Computed values

HfSnS3Se (No. 2) by HISS -> calculated maximum gap around the Fermi energy 1.535 eV, calculated occupied-unoccupied gap 1.535 eV
ordered Mg0.5Zn0.5Te (No. 62) by LDA -> calculated maximum gap around the Fermi energy 1.843 eV, calculated occupied-unoccupied gap 1.843 eV
strontium vanadium oxide (SrV2O5) (No. 11), point defect Rb_Sr, 1 out of 4 by PBEsol -> calculated maximum gap around the Fermi energy 2.551 eV, calculated occupied-unoccupied gap 0.000 eV
ordered Mg0.5Cd1.5SnO3 (No. 6) by HSE06+D3(BJ) -> calculated maximum gap around the Fermi energy 1.485 eV, calculated occupied-unoccupied gap 1.485 eV
LaYO3 (P-6m2), As substituting for O, 1 in 18 by HISS -> calculated maximum gap around the Fermi energy 1.982 eV, calculated occupied-unoccupied gap 1.982 eV, total magnetization of the cell 1 μB, maximum site-projected spin moment 0.525 μB
MgCdZn2O4 (Pm) by PBEsol+U -> calculated maximum gap around the Fermi energy 0.961 eV, calculated occupied-unoccupied gap 0.961 eV
BaCdOSe (No. 186), neutral point defect V_O, supercell size: 32 atoms by HSE06 -> calculated maximum gap around the Fermi energy 1.483 eV, calculated occupied-unoccupied gap 1.483 eV
Mg2Cd4SeTe5 (No. 156), point defect I_Te (site 1 of 5), 1 out of 15 by PBEsol+D3 (remark: doubtful: the moment doesn't fit the electron count, so bands are partly filled on this k-mesh) -> calculated maximum gap around the Fermi energy 0.450 eV, calculated occupied-unoccupied gap 0.000 eV
Na5MoNO4 (No. 63) by RS-DDH -> calculated maximum gap around the Fermi energy 5.558 eV, calculated occupied-unoccupied gap 5.558 eV
Ba2In2O5 (C2/c), neutral In vacancy, 36-atom cell by HSE06 -> calculated maximum gap around the Fermi energy 1.610 eV, calculated occupied-unoccupied gap 1.610 eV, total magnetization of the cell 3 μB, maximum site-projected spin moment 0.668 μB; vs experiment: Ba2In2O5 (Ima2): optical gap 2.94 eV (at an unstated temperature, by diffuse reflectance spectroscopy, on a polycrystal)
Ga2SiTe (No. 122), point defect P_Si, 1 out of 8 by rev-vdW-DF2 -> calculated maximum gap around the Fermi energy 0.634 eV, calculated occupied-unoccupied gap 0.000 eV
Na2Ga2O2SSe (No. 6), point defect Pb_Na (4-fold site), 1 out of 8 by HSE06 -> calculated maximum gap around the Fermi energy 1.907 eV, calculated occupied-unoccupied gap 1.021 eV, total magnetization of the cell 1 μB, maximum site-projected spin moment 0.281 μB
Cd2HgSe2Te (No. 8) by HSE06 -> calculated maximum gap around the Fermi energy 0.768 eV, calculated occupied-unoccupied gap 0.768 eV
perovskite CaHfS3 by r2SCAN -> calculated maximum gap around the Fermi energy 1.826 eV, calculated occupied-unoccupied gap 1.826 eV
mercury zinc sulfide (HgZn2S3) (No. 25), neutral point defect V_Zn (site 2 of 3), supercell size: 48 atoms by LDA -> calculated maximum gap around the Fermi energy 0.763 eV, calculated occupied-unoccupied gap 0.000 eV
In5AlP4As2 (No. 6) by r2SCAN -> calculated maximum gap around the Fermi energy 1.004 eV, calculated occupied-unoccupied gap 1.004 eV
indium gallium aluminum arsenide (In3GaAl2As6) (No. 8), point defect Ge_In (site 2 of 3), 1 out of 9 by HSE06 -> calculated maximum gap around the Fermi energy 0.870 eV, calculated occupied-unoccupied gap 0.000 eV
K3H2F (No. 71), point defect Se_F, 1 out of 5 by PBEsol -> calculated maximum gap around the Fermi energy 3.414 eV, calculated occupied-unoccupied gap 0.000 eV
Mg3S2Se (No. 9), neutral point defect V_Mg (site 2 of 3), supercell size: 72 atoms by HSE06 -> calculated maximum gap around the Fermi energy 2.811 eV, total magnetization of the cell 2 μB, maximum site-projected spin moment 0.546 μB
K2TeI4 (I4/mmm) by sX-LDA -> calculated maximum gap around the Fermi energy 1.837 eV, calculated occupied-unoccupied gap 1.837 eV
strontium tin oxide (Sr4SnO6) (No. 167), point defect Ge_Sn, 1 out of 4 by HSE06 -> calculated maximum gap around the Fermi energy 4.614 eV, calculated occupied-unoccupied gap 4.614 eV
Ba2ZrTiO6 (Fm-3m), La substituting for Zr, 1 in 4 by PBEsol -> calculated maximum gap around the Fermi energy 2.254 eV, calculated occupied-unoccupied gap 0.000 eV; vs experiment: undoped Ba2ZrTiO6 (alloy, Pm-3m): band gap 3.3 eV (diffuse reflectance)
ordered Mg0.25Zn0.75S0.625Se0.375 (No. 156), point defect Li_Zn (site 3 of 6), 1 out of 18 by HSE06 -> calculated maximum gap around the Fermi energy 2.633 eV, calculated occupied-unoccupied gap 0.000 eV
ordered In0.25Ga0.75P0.5As0.5 (No. 156), neutral point defect Ga_In, supercell size: 32 atoms by PBEsol -> calculated maximum gap around the Fermi energy 0.541 eV, calculated occupied-unoccupied gap 0.541 eV
Ge2As2Te5 (P-3m1), Pt substituting for Te (next to 3 As), 20% Pt by PBEsol0 (remark: doubtful) -> calculated maximum gap around the Fermi energy 0.733 eV, calculated occupied-unoccupied gap 0.733 eV
ordered Cd0.5Zn1.5SiO4 (No. 44), point defect Ge_Si, 1 out of 4 by B1WC -> calculated maximum gap around the Fermi energy 2.978 eV, calculated occupied-unoccupied gap 2.978 eV
Cu2HgSiS4 (Pmn21), Zr substituting for Hg, 1 in 4 by HSE06 -> calculated maximum gap around the Fermi energy 1.014 eV, calculated occupied-unoccupied gap 1.014 eV
AgInSe2O8 (No. 12), neutral point defect V_O (site 1 of 3), supercell size: 36 atoms by PBE0 -> calculated maximum gap around the Fermi energy 3.898 eV, calculated occupied-unoccupied gap 3.898 eV
lanthanum copper oxide (LaCuO3) (No. 40) by PBEsol -> calculated maximum gap around the Fermi energy 0.940 eV, calculated occupied-unoccupied gap 0.940 eV
ordered In0.125Ga0.5Al0.375N (No. 6), point defect O_N (site 3 of 8), 1 out of 16 by r2SCAN+D3(BJ) -> calculated maximum gap around the Fermi energy 1.962 eV, calculated occupied-unoccupied gap 0.000 eV
Ni2Mo3O8 (P63mc), Al substituting for Ni (4-fold site), 1 in 4 by AM05 (remark: doubtful) -> calculated maximum gap around the Fermi energy 0.319 eV; vs experiment: undoped Ni2Mo3O8 (polar hexagonal A2Mo3O8 (kamiokite type), P63mc): band gap 1.7 eV (single crystal, optical transmittance)
potassium phosphide (K2P3) (No. 70), neutral point defect V_K (10-fold site), supercell size: 40 atoms by PBEsol -> calculated maximum gap around the Fermi energy 0.879 eV, calculated occupied-unoccupied gap 0.000 eV